r2SCAN predicts that RbZnSF (space group P63mc) has an average volume per atom of 22 Å³ per atom.

a calculation of effective masses (r2SCAN on HSE06's structure, without spin-orbit coupling) gives tetragonal copper cadmium germanium selenide a ⟨mh*⟩ of 0.74 m_e, an electron density-of-states effective mass of 0.05 m_e, a lightest principal electron mass of 0.05 m_e, an effective electron mass mn* in the direction of largest mass of 0.06 m_e, a vertical energy gap from the conduction band edge to the next band up of 1.87 eV and a DOS effective mass md* for holes of 1.78 m_e.

HSE06, of the electrons alone, at long wavelengths predicts that MgO₂ (magnesium peroxide) (space group P6₃/mmc, No. 194) has a linear birefringence of 0.263 and a refractive index of 1.656.

PBEsol, Reuss's bound at 300 K gives D022 niobium trialuminide (space group I4/mmm, No. 139) a Reuss lower bound on the bulk modulus at T = 300 K from GGA-PBEsol of 129 GPa.

PBEsol predicts that ThCr2Si2-type BaRh2As2 (space group I4/mmm) has an average volume per atom of 21 Å³ per atom.

r2SCAN gives LiBiSe2 (space group I41/amd) a density of 6.34 g cm⁻³, an energy above the convex hull of competing phases of 26 meV per atom and an E_coh of 3.02 eV/atom.

HSE06 gives beta-potassium bismuth sulfide a theoretical direct band gap of 2.46 eV. In experiments on KBiS2 (alloy, Fm-3m), the band gap is 1.23 eV (diffuse reflectance).

r2SCAN+rVV10, from the optical spectrum gives TaTe₄ (tantalum tetratelluride) (space group P4/mcc, No. 124) an intraband plasma frequency of 2.43 eV.